{"formula": "hcp gold", "xc": "CHGNet 0.3.0 (machine-learned potential)", "average volume per atom [Å^3/atom]": 18.1, "experiment": "volume 17.77 Å³/atom (diffraction)"}
{"formula": "AlGeNi", "sg": "F4̄3m, cubic", "case": "uniaxial [110] strain of +2.4%", "xc": "SevenNet-l3i5 (machine-learned potential)", "average volume per atom [Å^3/atom]": 15.0}
{"formula": "NiLuZn", "sg": "P-62m", "xc": "SevenNet-l3i5 (machine-learned potential)", "average volume per atom [Å^3/atom]": 17.3}
{"formula": "α2-GaTi₃", "xc": "PBEsol", "average volume per atom [Å^3/atom]": 15.7, "experiment": "volume 16.54 Å³/atom (diffraction)"}
{"formula": "Ti3Ta3C2N4", "sg": "P3m1", "xc": "optPBE-vdW", "average volume per atom [Å^3/atom]": 10.5}
{"formula": "Al₇GaS₁₄Sr₂", "sg": "P1, triclinic", "xc": "HSE06", "average volume per atom [Å^3/atom]": 24.5}
{"formula": "AlAs₅In₄", "sg": "R3m, rhombohedral", "xc": "OFR2", "average volume per atom [Å^3/atom]": 27.0}
{"formula": "Mg3HgS4", "sg": "Cmmm", "xc": "vdW-DF3-opt1", "average volume per atom [Å^3/atom]": 18.5}